Computed values

PBE run on B2NP in R3m finished: mass per unit volume = 3.118 g/cc, mean nearest-neighbour distance = 1.694 Å, lattice parameter a = 2.914 Å, lattice constant c = 14.47 Å
PBE run on CaF2-type PtGa2 finished: mass per unit volume = 10.24 g/cc, mean nearest-neighbour distance = 2.602 Å, lattice parameter a = 6.009 Å, ⟨d_NN⟩ (Ga site, 4-fold coordination) = 2.602 Å [expt.: a = 5.91 Å (C1 (fluorite or antifluorite type))]
PBE run on MnSe2 in Pa-3, spins alternating (001) planes finished: mass per unit volume = 6.709 g/cc, mean nearest-neighbour distance = 2.455 Å
PBEsol run on Mg2SnSiO6 in R3 finished: mass per unit volume = 4.821 g/cc, mean nearest-neighbour distance = 1.886 Å, lattice parameter a = 5.046 Å, lattice constant c = 13.66 Å, ⟨d_NN⟩ (Si site, 6-fold coordination) = 1.830 Å
PBE+D3(BJ) run on Lu2Bi2AsCl in P3m1 finished: mass per unit volume = 8.871 g/cc, mean nearest-neighbour distance = 2.950 Å, lattice parameter a = 3.784 Å, lattice constant c = 26.52 Å, average first-shell bond length around the Lu site = 3.175 Å
PBEsol run on TiTa2N3 in I4/mmm finished: mass per unit volume = 12.31 g/cc, mean nearest-neighbour distance = 2.127 Å, lattice parameter a = 3.064 Å, lattice constant c = 12.98 Å, ⟨d_NN⟩ (Ta site, 6-fold coordination) = 2.168 Å
rev-vdW-DF2 run on S2 Sn1 Zn1 in P4mm, no. 99 finished: mass per unit volume = 4.592 g/cc, mean nearest-neighbour distance = 2.510 Å, lattice parameter a = 4.822 Å, ⟨d_NN⟩ (Zn site, 4-fold coordination) = 2.415 Å
LDA run on Zn1 Zr2 in I4/mmm, no. 139 finished: mass per unit volume = 7.185 g/cc, mean nearest-neighbour distance = 2.862 Å, lattice parameter a = 3.132 Å, lattice constant c = 11.68 Å, ⟨d_NN⟩ (Zn site, 8-fold coordination) = 2.862 Å [expt.: a = 3.3, c = 11.26 Å (MoSi2 type)]
PBEsol run on Ge1 Ni1 Si1 in F-43m, no. 216, -2% biaxial strain in the (001) plane finished: mass per unit volume = 6.321 g/cc, mean nearest-neighbour distance = 2.388 Å, shortest bond length from Ge to its first coordination sphere = 2.388 Å, maximum distance from Ge to its first-shell neighbors = 2.388 Å, strain perpendicular to the (001) plane = 2.656 %
PBEsol run on alpha-PbO2-type SnO2 in Pbcn finished: mass per unit volume = 6.992 g/cc, mean nearest-neighbour distance = 2.041 Å, lattice parameter a = 4.743 Å, unit cell dimension b = 5.751 Å, lattice constant c = 5.248 Å, ⟨d_NN⟩ (Sn site, 7-fold coordination) = 2.242 Å [expt.: a = 4.714, b = 5.727, c = 5.214 Å (powder, X-ray diffraction, on the paper's own axes); SnO2 (tetragonal, P42/mnm): density = 6950 kg/m³ (293 K)]
PBE+D3(BJ) run on S2 Se2 Ti1 V1 in P3m1, no. 156 finished: mass per unit volume = 4.742 g/cc, mean nearest-neighbour distance = 2.439 Å, lattice parameter a = 3.295 Å, lattice constant c = 23.90 Å, ⟨d_NN⟩ (Ti site, 6-fold coordination) = 2.497 Å
PBEsol run on Ge3Si5 in Amm2 finished: mass per unit volume = 3.548 g/cc, mean nearest-neighbour distance = 2.373 Å, lattice parameter a = 3.901 Å, unit cell dimension b = 7.797 Å, lattice constant c = 11.03 Å, ⟨d_NN⟩ (Ge site, 4-fold coordination) = 2.407 Å
PBE run on Ag1 Al1 B4 C4 in P2/m, no. 10 finished: mass per unit volume = 3.877 g/cc, mean nearest-neighbour distance = 1.687 Å, lattice parameter a = 4.718 Å, unit cell dimension b = 2.769 Å, lattice constant c = 7.657 Å, angle between the a and c axes of the conventional cell = 104.4 deg
r2SCAN run on C1 N1 Ru1 Ta1 in P4/mmm, no. 123 finished: mass per unit volume = 12.23 g/cc, mean nearest-neighbour distance = 2.172 Å, lattice parameter a = 3.072 Å, lattice constant c = 4.431 Å, ⟨d_NN⟩ (Ru site, 6-fold coordination) = 2.187 Å
PBE run on V2PtNiSi4 in Pm finished: mass per unit volume = 6.965 g/cc, mean nearest-neighbour distance = 2.383 Å, lattice parameter a = 5.586 Å, unit cell dimension b = 3.243 Å, lattice constant c = 6.159 Å, angle between the a and c axes of the conventional cell = 90.63 deg
PBEsol run on Ge3 Si2 Sn1 in C222_1, no. 20 finished: mass per unit volume = 4.626 g/cc, mean nearest-neighbour distance = 2.444 Å, lattice parameter a = 5.742 Å, unit cell dimension b = 17.14 Å, lattice constant c = 5.730 Å
PBE run on RuCu in C2/m finished: mass per unit volume = 10.48 g/cc, mean nearest-neighbour distance = 2.504 Å, lattice parameter a = 8.676 Å, unit cell dimension b = 2.677 Å, lattice constant c = 4.560 Å, angle between the a and c axes of the conventional cell = 99.89 deg
PBE+D3(BJ) run on Al2 N1 P1 in P-6m2, no. 187 finished: mass per unit volume = 2.575 g/cc, mean nearest-neighbour distance = 2.110 Å, lattice parameter a = 3.654 Å, lattice constant c = 5.519 Å, ⟨d_NN⟩ (Al site, 3-fold coordination) = 2.110 Å
PBE run on KLaZr2O6 in Pmm2 finished: mass per unit volume = 5.217 g/cc, mean nearest-neighbour distance = 2.193 Å, lattice parameter a = 4.138 Å, unit cell dimension b = 8.372 Å, lattice constant c = 4.194 Å, ⟨d_NN⟩ (Zr site, 6-fold coordination) = 2.103 Å
rev-vdW-DF2 run on S4 Ta1 Ti1 in P-3m1, no. 164 finished: mass per unit volume = 5.237 g/cc, mean nearest-neighbour distance = 2.447 Å, lattice parameter a = 3.367 Å, lattice constant c = 11.53 Å, ⟨d_NN⟩ (S site, 3-fold coordination) = 2.447 Å
rev-vdW-DF2 run on cubic tin telluride finished: mass per unit volume = 6.294 g/cc, mean nearest-neighbour distance = 3.191 Å, lattice parameter a = 6.382 Å, ⟨d_NN⟩ (Sn site, 3-fold coordination) = 3.191 Å [expt.: density = 6.45 g/cm³ (cubic), a = 6.31 Å (single crystal, single-crystal X-ray diffraction)]
PBEsol run on Cd1 N2 in I4/mmm, no. 139 (remark: doubtful) finished: mass per unit volume = 1.354 g/cc, mean nearest-neighbour distance = 2.099 Å, lattice parameter a = 6.099 Å, lattice constant c = 9.259 Å, ⟨d_NN⟩ (Cd site, 10-fold coordination) = 4.293 Å
PBEsol run on RuTaO4 in P21/c finished: mass per unit volume = 9.517 g/cc, mean nearest-neighbour distance = 2.012 Å, lattice parameter a = 4.929 Å, unit cell dimension b = 4.936 Å, lattice constant c = 4.964 Å, angle between the a and c axes of the conventional cell = 90.80 deg
PBEsol run on silver indium telluride in P3m1, no. 156 finished: mass per unit volume = 5.974 g/cc, mean nearest-neighbour distance = 2.739 Å, lattice parameter a = 4.559 Å, lattice constant c = 7.380 Å, ⟨d_NN⟩ (Te site, 4-fold coordination) = 2.797 Å [expt.: AgInTe2 (chalcopyrite, I-42d): density = 6.12 g/cm³ (X-ray)]
PBEsol run on ordered HgS0.5Te0.5 in Pmmn, no. 59 finished: mass per unit volume = 9.810 g/cc, mean nearest-neighbour distance = 2.751 Å, lattice parameter a = 3.978 Å, unit cell dimension b = 5.843 Å, lattice constant c = 8.168 Å, ⟨d_NN⟩ (Hg site, 6-fold coordination) = 2.878 Å
PBE run on Si3N4 in P63/m, at 20 GPa, started as P63/m finished: mass per unit volume = 3.376 g/cc, mean nearest-neighbour distance = 1.703 Å, min. NN distance for Si = 1.701 Å [expt.: Si3N4 (β, P63/m) at ambient pressure: density = 3.1 g/cm³ (ceramic, hot-pressed)]
PBEsol run on As3 C2 Zr5 in R-3m, no. 166 finished: mass per unit volume = 6.989 g/cc, mean nearest-neighbour distance = 2.505 Å, lattice parameter a = 3.534 Å, lattice constant c = 46.45 Å, ⟨d_NN⟩ (As site, 6-fold coordination) = 2.691 Å
PBE run on B2 C1 La1 Rh2 in I4/mmm, no. 139 finished: mass per unit volume = 8.006 g/cc, mean nearest-neighbour distance = 1.954 Å, lattice parameter a = 3.896 Å, lattice constant c = 10.34 Å, ⟨d_NN⟩ (Rh site, 4-fold coordination) = 2.227 Å [expt.: a = 3.896, c = 10.247 Å (polycrystal, powder X-ray diffraction)]
PBEsol run on Au1 Bi2 Pt1 Sn6 in C2, no. 5 finished: mass per unit volume = 9.994 g/cc, mean nearest-neighbour distance = 2.822 Å, lattice parameter a = 6.550 Å, unit cell dimension b = 11.86 Å, lattice constant c = 6.513 Å, angle between the a and c axes of the conventional cell = 90.08 deg
rev-vdW-DF2 run on hcp Si in P63/mmc finished: mass per unit volume = 3.170 g/cc, mean nearest-neighbour distance = 2.711 Å, lattice parameter a = 2.711 Å, lattice constant c = 4.624 Å, min. NN distance for Si = 2.711 Å [expt.: Si (Si-IV (2H, hexagonal diamond, lonsdaleite), P63/mmc): c = 6.34 Å (film, epitaxial on wurtzite GaP, X-ray diffraction); Si (diamond, Fd-3m): density = 2.34 g/cm³ (theoretical (fully dense))]
PBEsol run on silver chromite in R3m, no. 160 (remark: not the ground state) finished: mass per unit volume = 6.988 g/cc, mean nearest-neighbour distance = 2.017 Å, lattice parameter a = 2.934 Å, lattice constant c = 18.35 Å, average first-shell bond length around the O site = 2.171 Å [expt.: AgCrO2 (delafossite type, R-3m): density = 6.63 g/cm³]
PBEsol run on V3O4 in Fd-3m, +1.2% biaxial strain in the (001) plane finished: mass per unit volume = 4.857 g/cc, mean nearest-neighbour distance = 1.957 Å, maximum distance from V to its first-shell neighbors = 2.042 Å, strain perpendicular to the (001) plane = 1.224 %